{"formula": "Ta2AuAl", "sg": "I4/mmm", "xc": "HSE06 hybrid DFT", "average DOS within approximately ±0.2 eV of the Fermi level [states/eV per atom]": 0.344, "mean Fermi velocity ⟨vF⟩ [10⁵ m/s]": 6.972}
{"formula": "CuHgF5", "sg": "C2/m, No. 12", "xc": "DFT (PBEsol)", "cell volume per atom [A^3/atom]": 13.7}
{"formula": "C4H16Cl6N2Pt", "sg": "Immm, No. 71", "case": "-0.8% [100] uniaxial strain", "xc": "r2SCAN+rVV10", "remark": "doubtful", "orientationally averaged effective hole mass (harmonic average) [m_e]": 4.662}
{"formula": "CaCu6Si2", "sg": "P4/mmm", "xc": "PET-OMAD-S (machine-learned potential)", "C44 [GPa]": 73.65, "isotropic Poisson ratio (VRH)": 0.313, "longitudinal acoustic velocity (polycrystalline average) [km/s]": 5.242, "polycrystalline transverse sound velocity [km/s]": 2.734, "Debye temperature derived from elastic moduli [K]": 379.4}
{"formula": "Ga4B2As5Sb", "sg": "P3m1, No. 156", "xc": "SevenNet-0 (machine-learned potential)", "minimum optical phonon frequency ω_min at the Γ point (imaginary modes negative) [cm⁻¹]": 20.78}
{"formula": "Mn6ZnSnN2", "sg": "P4/mmm", "xc": "HSE06 hybrid DFT", "magnetic moment [Bohr magnetons per atom]": 1.91}
{"formula": "Mn2Au3", "sg": "I4/mmm, No. 139", "case": "+1% (001) biaxial strain", "xc": "MACE-MPA-0 (machine-learned potential)", "strain energy Es [meV atom⁻¹]": 0.849, "average in-plane stress (tensile positive) [GPa]": 0.826}
{"formula": "Sr2NiPdSe4", "sg": "C2/m", "xc": "PET-OMat-S (machine-learned potential)", "cell volume per atom [A^3/atom]": 25.7}
{"formula": "Pd4CoNi4", "sg": "I4/mmm", "xc": "SevenNet-0 (machine-learned potential)", "minimum optical phonon frequency ω_min at the Γ point (imaginary modes negative) [cm⁻¹]": 95.58}
{"formula": "PbGe3Se6", "sg": "Pm, No. 6", "xc": "r2SCAN+rVV10", "average DOS within approximately ±0.2 eV of the Fermi level [states/eV per atom]": 0.322}
{"formula": "ordered Sc4.5Al1.5N", "sg": "P-3m1, No. 164", "xc": "revTPSS", "calculated VBM–CBM gap [eV]": 0.00}
{"formula": "Ti2V2SSe7", "sg": "P3m1", "xc": "DFT-LDA", "remark": "doubtful: it includes the strain energy of another functional's geometry", "formation energy from the elements [eV atom⁻¹]": -0.94}
{"formula": "SrCa5Se6", "sg": "C2/m, No. 12", "xc": "PET-OMat-S (machine-learned potential)", "formation energy from the elements [eV atom⁻¹]": -2.02}
{"formula": "KNaSr2Cl6", "sg": "R3", "case": "-2.4% biaxial strain in the (10-10) plane, other dimensions held", "xc": "PET-OMAD-S (machine-learned potential)", "strain energy Es [meV atom⁻¹]": 5.297, "average in-plane stress (tensile positive) [GPa]": -1.223}
{"formula": "KRuO3", "sg": "P2_1/c, No. 14", "xc": "OFR2", "remark": "doubtful", "magnetic moment [Bohr magnetons per atom]": 0.20}
{"formula": "TaS2", "sg": "P42/mnm", "xc": "MS-PBEl", "remark": "doubtful: it includes the strain energy of another functional's geometry", "formation energy from the elements [eV atom⁻¹]": -0.76, "experiment": "TaS2 (P63/mmc): formation enthalpy = -354 kJ/mol, or -1.223 eV/atom (powder, Kubaschewski's thermochemical tables)"}
{"formula": "ordered Ta0.25Nb0.75As0.5P0.5", "sg": "C2, No. 5", "case": "ε_biax = +4.5% in the (001) plane, all other strains zero", "xc": "DFT-LDA", "average DOS within approximately ±0.2 eV of the Fermi level [states/eV per atom]": 0.208}
{"formula": "In2B2Al3P7", "sg": "R3m, No. 160", "case": "lattice fixed to that of In2B2Al3As7", "xc": "DFT (PBEsol)", "remark": "doubtful: the gap is so narrow that the bands may be crossed or inverted", "calculated VBM–CBM gap [eV]": 0.05}
{"formula": "Y2Ni2CGe2", "sg": "C2/m, No. 12", "xc": "PBEsol+DMFT", "maximum dynamically screened moment of a d shell in the paramagnetic state [Bohr magnetons]": 0.067, "highest instantaneous on-site magnetic moment of the d electrons [Bohr magnetons]": 1.047, "mass enhancement m*/m": 1.119}
{"formula": "ScAgAlSn", "sg": "Pmmm, No. 47", "xc": "HSE06 hybrid DFT", "calculated VBM–CBM gap [eV]": 0.00}
{"formula": "MnFeGe2", "sg": "P4/mmm, No. 123", "case": "ε_biax = -2.25% in the (100) plane, all other strains zero", "xc": "DFT-LDA", "average DOS within approximately ±0.2 eV of the Fermi level [states/eV per atom]": 0.828, "mean Fermi velocity ⟨vF⟩ [10⁵ m/s]": 2.929, "spin polarisation of the electronic states near the Fermi level [%]": -16.49, "highest spin moment of any atom [Bohr magnetons]": 0.428}
{"formula": "ordered Ba0.5Ca0.5AuAs", "sg": "P-3m1, No. 164", "xc": "AM05", "cell volume per atom [A^3/atom]": 24.4}
{"formula": "Cd2HgZnS4", "sg": "Cm", "xc": "r2SCAN0", "calculated VBM–CBM gap [eV]": 2.57}
{"formula": "Mg4RuZn3", "sg": "P4/mmm, No. 123", "xc": "BEEF-vdW", "average DOS within approximately ±0.2 eV of the Fermi level [states/eV per atom]": 0.431}